Computed values

At the PBE level, Ga$_{4}$Al$_{4}$N$_{4}$As$_{3}$P in R3m shows a V/N of 17 Å³ per atom.

At the r²SCAN level, Pt6GeSi2 in P-6 shows an E$_{form}$ of -0.6 eV atom⁻¹.

According to LDA, Li on the Mg site (site 2 of 2) in MgZn$_{2}$O$_{3}$ in Cm (site fraction 1/6) has an a-axis lattice constant of 11.64 angstrom, a b-axis length of 3.194 angstrom, a unit cell dimension c of 7.563 angstrom, an average distance from the impurity site to the 4 nearest atoms of 1.952 angstrom and a per-atom volume change ΔV/V$_{0}$ of -0.919 %.

According to EAM (force field), ZrTa$_{2}$Au in Ama2 has a bulk elastic modulus of 160 GPa.

According to PBE+D3(BJ), TaNbCl$_{8}$ in C2 has a volumetric mass density of 3.836 g/cm³, an average distance from each atom to its closest neighbor of 2.371 angstrom, an a-axis lattice constant of 11.70 angstrom, a b-axis length of 6.780 angstrom, a unit cell dimension c of 8.163 angstrom and a lattice angle β of the conventional cell of 131.8 deg.

According to PBEsol, the (11$\bar{2}$0) surface plane of SiC$_{3}$ in R3m (slab thickness = 7.1 Å) has a work function of 5.1 eV.

At the r²SCAN level, a thin film exposing the (110) face of LaSe (roughly 8 Å in thickness, outermost La sites occupied by Pb) shows a mean density of states in a window of roughly ±0.2 eV centred on E$_{F}$ of 0.459 states/eV per atom.

According to AM05, a neutral missing Ga atom (next to 8 Ga, 3 Nb and 1 Ta) in TaNbGa$_{6}$ in C2/m (24-atom simulation cell) has a mean density of states in a window of roughly ±0.4 eV centred on E$_{F}$ of 0.319 states/eV per atom.

At the PBEsol level, the (11$\bar{2}$0) surface plane of In$_{2}$AlAs$_{3}$ in P3m1 (slab thickness = 6.3 Å) shows a valence band maximum below the vacuum level of 5.1 eV.

According to LDA+U, a sheet of GeCrTe3 in R-3 (1 layer) has a CBM depth below vacuum of 4.7 eV.

According to PBEsol, a neutral Se vacancy in rock-salt SnSe in Fm-3m (32-atom cell, Sn-rich) (remark: doubtful: it includes the strain energy of another functional's geometry) has an E$_{f}$ of 1.5 eV.

At the rev-vdW-DF2 level, Co on the Cu site in CuFeSe$_{2}$ in P4/nmm (with 12.5% cobalt) shows an a-axis lattice constant of 3.660 angstrom, a unit cell dimension c of 11.15 angstrom, an average distance from the impurity site to the 8 nearest atoms of 2.483 angstrom and a per-atom volume change ΔV/V$_{0}$ of 0.206 %.

According to PET-OMat-S (machine-learned potential), the (11-20) surface of WN2 in P63/mmc (4.4 Å film) has a surface energy σ of 3.2 J/m2.

According to PBEsol, Al substituting for Sn in HfZrGeSnO8 in I-4 (1 in 4) has a total magnetic moment per cell of 1 μ_B and a largest atomic spin magnetic moment of 0.096 μ_B.

According to HSE06@PBE, the (10$\bar{1}$0) surface plane of WZ InP (slab thickness = 10.9 Å) has a theoretical band gap of 1.6 eV. In experiments on InP (P63mc), the band gap is 1.42 eV (nanostructure, 300 K, photoluminescence).

At the PBE level, Sb on the Ge site in GeMgSSe in Pmm2 (site fraction 1/8) shows an a-axis lattice constant of 3.879 angstrom, a b-axis length of 5.550 angstrom, a unit cell dimension c of 3.905 angstrom, an average distance from the impurity site to the 6 nearest atoms of 2.816 angstrom and a per-atom volume change ΔV/V$_{0}$ of 1.214 %.

At the r²SCAN level, InAl$_{3}$B$_{2}$As$_{6}$ in P1 shows a theoretical band gap of 0.6 eV.

According to PBE+U, Ni2Rb3KO4 in Amm2, no. 38 has a largest atomic spin magnetic moment of 1.524 μ_B.

At the PBE level, the (100) surface of Fe2Ni3 in C2/m (3.6 Å film) shows an average distance from each atom to its closest neighbor of 2.409 angstrom, a distance between the top and bottom atomic planes of the slab of 2.539 angstrom and a shortest nearest-neighbor distance of 2.395 angstrom.

At the WC level, the (11-20) surface of wurtzite ZnTe in P63mc (6.5 Å film) shows a valence band maximum below the vacuum level of 5.5 eV. In experiments on ZnTe (cubic), the ionisation energy is 5.76 eV (298 K, photoelectric threshold).

At the PBE+D3(BJ) level, a neutral S vacancy (site 1 of 2) in Hf2SSeTe2 in Cm (24-atom cell) shows an average outward breathing displacement of the defect's nearest neighbours of 0.053 angstrom and a largest displacement magnitude among host-lattice atoms of 0.082 angstrom.

At the HSE06 level, a nanosheet of SnPtS$_{4}$ in P2/m (1 monolayer) shows a CBM depth below vacuum of 4.6 eV.

At the GFN1-xTB (tight binding) level, InGa$_{2}$Al$_{3}$P$_{3}$As$_{3}$ in Cm shows a V/N of 23 Å³ per atom.

At the SCAN level, Sn substituting for I in LiIO3 in P3 (1 in 6) (remark: doubtful: it includes the strain energy of another functional's geometry) shows a substitutional energy of -0.2 eV.